r2SCAN run on Co₂Se₃ (cobalt selenide) [R3̄c] finished: K_0 = 118 GPa
PBEsol run on Ga2S2Te [Cc] finished: K_0 = 28 GPa
PBEsol run on ordered Ba₀.₅Sr₀.₂₅Ca₀.₂₅ [P4mm] finished: K_0 = 11 GPa
LDA run on BiGaSnTe [R3m] finished: K_0 = 32 GPa
r2SCAN run on BaSrMg2In6 [C222] finished: K_0 = 41 GPa
PBEsol run on Pt₉CuZn₂ intermetallic [P4/mmm] finished: K_0 = 250 GPa
PBEsol run on IrRh₆Co₇ intermetallic [P3m1] finished: K_0 = 261 GPa
PBEsol run on Zr₂Rh₂Ag intermetallic [P4/mbm] finished: K_0 = 159 GPa
MACE-MPA-0 (machine-learned potential) run on ordered MoIn₀.₅Ga₀.₅O₄ [C2] finished: K_0 = 88 GPa
PET-OMat-S (machine-learned potential) run on SrCaPd2CuGe3 [P1] finished: K_0 = 66 GPa
SevenNet-l3i5 (machine-learned potential) run on Ba₂Ag intermetallic [P3̄m1] finished: K_0 = 43 GPa
PET-OMat-S (machine-learned potential) run on Ba4Ca8Al3Pb [Cm] finished: K_0 = 20 GPa
EAM (force field) run on Fe2Pt3Ni4 [C2/m] finished: K_0 = 195 GPa
PET-OMAD-S (machine-learned potential) run on NbV₃Mo₂Al₂ intermetallic [C2] finished: K_0 = 173 GPa
r2SCAN run on Mn₃Ge (manganese germanide) [R3̄m] finished: K_0 = 119 GPa; vs lab value: Mn3Ge (hexagonal, P63/mmc): bulk modulus = 66 GPa (resonant ultrasound spectroscopy)
PET-MAD-S 1.6 (machine-learned potential) run on CaPdAl₂Ge (calcium palladium aluminum germanide) [Fmm2] finished: K_0 = 80 GPa
PET-OMat-S+D3(BJ) (machine-learned potential) run on CdSiSbAs [I2₁2₁2₁] finished: K_0 = 55 GPa
PBEsol run on NbRh₂Zn intermetallic [I4/mmm] finished: K_0 = 232 GPa
PBEsol run on SrMgGaGe₂ (strontium magnesium gallium germanide) [I4̄m2] finished: K_0 = 52 GPa
PBEsol run on Pt₃Cu₇ intermetallic [C2/m] finished: K_0 = 204 GPa
HSE06 run on ordered MoAs₀.₅P₀.₅ [Pmc2₁] finished: K_0 = 211 GPa
PBEsol run on LaScZrPt₂ intermetallic [F222] finished: K_0 = 114 GPa
HISS run on Hf₂AlGe₄ (hafnium aluminum germanide) [P4̄m2] finished: K_0 = 114 GPa
r2SCAN run on ordered Cs₀.₇₅Rb₀.₂₅SrSb [I4mm] finished: K_0 = 16 GPa
PET-MAD-S 1.6 (machine-learned potential) run on ordered Ru₂Si₀.₇₅Ge₂.₂₅ [P1] finished: K_0 = 162 GPa
PET-MAD-S 1.6 (machine-learned potential) run on Mg₃Zn₅CdSe₉ (magnesium zinc cadmium selenide) [P31m] finished: K_0 = 54 GPa
PET-OMat-S (machine-learned potential) run on Mn2FeCo5Ni12 [Pm] finished: K_0 = 181 GPa
SevenNet-0 (machine-learned potential) run on Ir₂Co₃Ag intermetallic [P3m1] finished: K_0 = 218 GPa
rigid-ion Morse (force field) run on ordered Sr₂Si₀.₇₅Ge₀.₂₅O₄ [P1] finished: K_0 = 72 GPa
PET-OMat-S (machine-learned potential) run on Co₂PdNi intermetallic [I4̄m2] finished: K_0 = 162 GPa
PET-OMAD-S (machine-learned potential) run on WTi₂VC₄ (tungsten titanium vanadium carbide) [R3m] finished: K_0 = 278 GPa
PET-OMAD-S (machine-learned potential) run on Y₂Cu₂Ga intermetallic [Immm] finished: K_0 = 80 GPa